At the MACE-MPA-0+D3(BJ) (machine-learned potential) level, ZnSiO3 [Amm2] shows a volume of 13.2 Å³ per atom. In the lab, ZnSiO3 (C2/c) shows a volume of 11.05 Å³/atom (diffraction). At the AM05 level, Sr2CuO4 [I4/mmm] shows a volume of 13.0 Å³ per atom.